{"formula": "YTaAs", "sg": "I4/mmm", "case": "(001) in-plane biaxial strain of +2.25%", "xc": "DFT (PBEsol)", "density of states within about 0.2 eV of the Fermi energy [states/eV per atom]": 0.631, "E_strain [meV/atom]": 16.23, "direction-averaged in-plane stress σip (positive for tension) [GPa]": 5.542}
{"formula": "Au2Te2Se", "sg": "C2/m", "xc": "AM05", "density of states within about 0.2 eV of the Fermi energy [states/eV per atom]": 0.477}
{"formula": "LaNi2Ge2", "sg": "I4/mmm", "xc": "DFT (PBEsol)", "density of states within about 0.2 eV of the Fermi energy [states/eV per atom]": 0.821}
{"formula": "Ca2Ni", "sg": "I4/mcm", "case": "in the Ca2Rh lattice", "xc": "BEEF-vdW", "density of states within about 0.2 eV of the Fermi energy [states/eV per atom]": 0.689}
{"formula": "MoCu3", "sg": "P4/mmm", "xc": "WC", "density of states within about 0.2 eV of the Fermi energy [states/eV per atom]": 0.498, "mean carrier speed at the Fermi energy [10⁵ m/s]": 5.366}
{"formula": "WNi3", "sg": "I4/mmm", "xc": "DFT (r2SCAN)", "density of states within about 0.2 eV of the Fermi energy [states/eV per atom]": 0.645, "mean carrier speed at the Fermi energy [10⁵ m/s]": 3.269, "direction-averaged Drude plasma frequency [eV]": 4.312, "ab-plane unscreened plasma frequency [eV]": 4.954, "Drude plasma frequency for light polarized along c [eV]": 2.586, "⟨ρλ⟩ (orientational average) [10⁻¹⁶ Ω m²]": 9.898}
{"formula": "HfMoSi2C4", "sg": "P3m1", "xc": "DFT (PBEsol)", "remark": "doubtful: the average over energy may be far from the value at the Fermi level itself, and can even change the other way", "density of states within about 0.2 eV of the Fermi energy [states/eV per atom]": 0.375}
{"formula": "Ti3Zr3Au2", "sg": "R32", "xc": "hybrid DFT (HSE06)", "density of states within about 0.2 eV of the Fermi energy [states/eV per atom]": 0.584}
{"formula": "V2MoRh", "sg": "Fm-3m", "xc": "SG4", "density of states within about 0.2 eV of the Fermi energy [states/eV per atom]": 1.270}
{"formula": "Mn5Sn", "sg": "Cmmm", "xc": "DFT (PBEsol)", "density of states within about 0.2 eV of the Fermi energy [states/eV per atom]": 0.989, "DOS spin polarization near EF [%]": -0.80, "shear modulus (VRH average) [GPa]": 105.7, "polycrystalline Young's modulus (Hill) [GPa]": 269.2, "largest local magnetic moment (spin contribution) [μB]": 2.914, "ν_VRH": 0.273}
{"formula": "PdNi", "sg": "Pm-3m", "xc": "DFT-LDA", "density of states within about 0.2 eV of the Fermi energy [states/eV per atom]": 1.642, "mean carrier speed at the Fermi energy [10⁵ m/s]": 3.087, "largest local magnetic moment (spin contribution) [μB]": 0.000}
{"formula": "A15 Cr3Pt", "xc": "hybrid DFT (HSE06)", "density of states within about 0.2 eV of the Fermi energy [states/eV per atom]": 1.005}
{"formula": "Ca2La4CoNi3", "sg": "Cm", "case": "+2% biaxial (001) strain at constant perpendicular cell length", "xc": "hybrid DFT (HSE06)", "density of states within about 0.2 eV of the Fermi energy [states/eV per atom]": 0.698, "E_strain [meV/atom]": 6.912, "direction-averaged in-plane stress σip (positive for tension) [GPa]": 1.962}
{"formula": "RhSi2", "sg": "Fm-3m", "xc": "DFT (PBEsol)", "density of states within about 0.2 eV of the Fermi energy [states/eV per atom]": 0.322, "mean carrier speed at the Fermi energy [10⁵ m/s]": 8.397, "shear modulus (VRH average) [GPa]": 19.72, "polycrystalline Young's modulus (Hill) [GPa]": 56.99, "C11 [GPa]": 186.1, "C12 [GPa]": 165.9}
{"formula": "HfZrTiSe6", "sg": "P312", "case": "at 2 GPa", "xc": "BEEF-vdW", "density of states within about 0.2 eV of the Fermi energy [states/eV per atom]": 0.132}
{"formula": "Ta2NbMo3", "sg": "R-3m", "case": "in the Hf2NbMo3 lattice", "xc": "DFT-LDA", "density of states within about 0.2 eV of the Fermi energy [states/eV per atom]": 0.761}
{"formula": "InMg", "sg": "P4/mmm", "xc": "DFT (r2SCAN)", "density of states within about 0.2 eV of the Fermi energy [states/eV per atom]": 0.369, "direction-averaged Drude plasma frequency [eV]": 9.660, "ab-plane unscreened plasma frequency [eV]": 9.851, "Drude plasma frequency for light polarized along c [eV]": 9.268, "⟨ρλ⟩ (orientational average) [10⁻¹⁶ Ω m²]": 7.954, "basal-plane resistivity scaling figure of merit (ρ0λ) [10⁻¹⁶ Ω m²]": 7.726}
{"formula": "TiPt2Se6", "sg": "P-3m1", "case": "at a pressure of 8 GPa", "xc": "r2SCAN+D3(BJ)", "density of states within about 0.2 eV of the Fermi energy [states/eV per atom]": 0.247}
{"formula": "Mn3Ge", "sg": "Fm-3m", "observed": "Mn3Ge (hexagonal, breathing kagome, P63/mmc): ordered moment = 2.2 μB (for Mn, 10 K, polarized neutron diffraction)", "xc": "DFT (PBEsol)", "remark": "doubtful", "density of states within about 0.2 eV of the Fermi energy [states/eV per atom]": 0.740, "mean carrier speed at the Fermi energy [10⁵ m/s]": 1.918, "DOS spin polarization near EF [%]": 85.98, "largest local magnetic moment (spin contribution) [μB]": 2.557}
{"formula": "Mo4Pt3Ag", "sg": "Cmm2", "xc": "DFT (PBEsol)", "density of states within about 0.2 eV of the Fermi energy [states/eV per atom]": 0.671, "shear modulus (VRH average) [GPa]": 126.8, "polycrystalline Young's modulus (Hill) [GPa]": 330.2, "ν_VRH": 0.302, "longitudinal sound velocity vl (polycrystalline) [km s⁻¹]": 5.484, "polycrystalline transverse sound velocity [km s⁻¹]": 2.922}
{"formula": "CaMg2Ag2", "sg": "I4/mmm", "xc": "hybrid DFT (HSE06)", "density of states within about 0.2 eV of the Fermi energy [states/eV per atom]": 0.408}
{"formula": "Sc6Ga2N", "sg": "Fm-3m", "case": "(001) in-plane biaxial strain of +0.5%", "xc": "hybrid DFT (HSE06)", "density of states within about 0.2 eV of the Fermi energy [states/eV per atom]": 0.777}
{"formula": "HfZr3Ga4", "sg": "Cm", "xc": "DFT (r2SCAN)", "density of states within about 0.2 eV of the Fermi energy [states/eV per atom]": 0.529}
{"formula": "ZrRuPdGa", "sg": "F-43m", "case": "in the ZrRuCoGa lattice", "xc": "WC", "density of states within about 0.2 eV of the Fermi energy [states/eV per atom]": 0.640, "mean carrier speed at the Fermi energy [10⁵ m/s]": 3.956}
{"formula": "PtSi4C4Sn", "sg": "P3m1", "xc": "optB88-vdW", "density of states within about 0.2 eV of the Fermi energy [states/eV per atom]": 0.147}
{"formula": "Au3InSb2", "sg": "I4/mmm", "case": "shear strain of +5.4% between the [100] and [001] directions", "xc": "DFT (r2SCAN)", "density of states within about 0.2 eV of the Fermi energy [states/eV per atom]": 0.394, "E_strain [meV/atom]": 1.574, "shear stress σs [GPa]": 0.376}
{"formula": "CaPtSn", "sg": "P4/nmm", "xc": "v2-sregTM", "density of states within about 0.2 eV of the Fermi energy [states/eV per atom]": 0.586}
{"formula": "VIr", "sg": "I41/amd", "xc": "DFT (PBEsol)", "density of states within about 0.2 eV of the Fermi energy [states/eV per atom]": 1.001, "mean carrier speed at the Fermi energy [10⁵ m/s]": 3.233, "direction-averaged Drude plasma frequency [eV]": 5.405, "ab-plane unscreened plasma frequency [eV]": 5.408, "Drude plasma frequency for light polarized along c [eV]": 5.400, "⟨ρλ⟩ (orientational average) [10⁻¹⁶ Ω m²]": 7.674}
{"formula": "CaLaIr", "sg": "P3m1", "case": "in the SrLaIr lattice", "xc": "hybrid DFT (HSE06)", "density of states within about 0.2 eV of the Fermi energy [states/eV per atom]": 0.438, "mean carrier speed at the Fermi energy [10⁵ m/s]": 3.655}
{"formula": "SiGe4C", "sg": "P3m1", "case": "uniaxial [1-100] strain of +2.25%, laterally clamped", "xc": "DFT-LDA", "density of states within about 0.2 eV of the Fermi energy [states/eV per atom]": 0.072, "E_strain [meV/atom]": 4.649, "applied uniaxial stress (σ > 0 for tension) [GPa]": 3.638}
{"formula": "La4Hg3Zn", "sg": "P4/mmm", "case": "at a pressure of 8 GPa", "xc": "r2SCAN+SOC", "density of states within about 0.2 eV of the Fermi energy [states/eV per atom]": 0.871}
{"formula": "MnFe2Ni3", "sg": "P4/mmm", "xc": "DFT (PBEsol)", "density of states within about 0.2 eV of the Fermi energy [states/eV per atom]": 1.015, "DOS spin polarization near EF [%]": -64.61, "largest local magnetic moment (spin contribution) [μB]": 3.338}